HSE06@PBE predicts that cesium oxide(11-20) (R-3m, No. 166) (10.6 Å thick film) has a computed smallest direct gap of 1.845 eV. As measured, bulk Cs2O (R-3m) has a smallest direct gap of 2.2 eV (powder, 4.2 K, optical absorption). HSE06@PBE predicts that CaGeMg(110) (F-43m, No. 216) (19.2 Å thick film) has a computed smallest direct gap of 1.162 eV. HSE06@PBE gives HgPbS2(11-20) (R3m, No. 160) (6.1 Å thick film) a computed smallest direct gap of 2.236 eV. HSE06@PBE gives GaIn2P3(11-20) (P3m1, No. 156) (4.1 Å thick film) a computed smallest direct gap of 2.709 eV. HSE06@PBE gives rhombohedral LaOF (R-3m) a computed smallest direct gap of 6.499 eV. HSE06@PBE gives the (010) surface of monoclinic HfO2 (P21/c) (5.2 Å film) a computed smallest direct gap of 3.430 eV. Experiment gives bulk HfO2 (monoclinic, P21/c) a smallest direct gap of 5.61 eV (powder, 300 K, diffuse reflectance). DFT-LDA gives the (100) surface of GeSiO4 (Pmn21) (8.3 Å film) a computed smallest direct gap of 1.082 eV. LAK predicts that AlInN2(11-20) (R3m, No. 160) (6.6 Å thick film) has a computed smallest direct gap of 1.606 eV. As measured, Al0.5In0.5N (alloy, wurtzite, P63mc) has an optical gap of 2.56 eV (film, sputtered on sapphire, degenerate n-type 10^20-10^21 cm-3, Burstein-Moss shifted). HSE predicts that Cd2MgTe3(11-20) (P3m1, No. 156) (4.6 Å thick film) has a computed smallest direct gap of 2.976 eV. GGA-PBE gives a free-standing 2D crystal of tungstenite (tungsten disulfide) (P6_3/mmc, No. 194) (2-layer stack) a computed smallest direct gap of 1.885 eV. In experiments on WS2 (P63/mmc), the smallest direct gap is 1.97 eV (roughly, as the A exciton's energy, at an unstated temperature, by spectroscopic ellipsometry, on exfoliated multilayer flakes). HSE gives Al4AsPSb2 (R3m, No. 160) a computed smallest direct gap of 1.111 eV. GGA-PBEsol gives CsCdBr3 (P63/mmc) a computed smallest direct gap of 2.812 eV. In experiments on CsCdBr3 (P63/mmc), the optical gap is 4.1 eV (experimental value quoted from earlier work).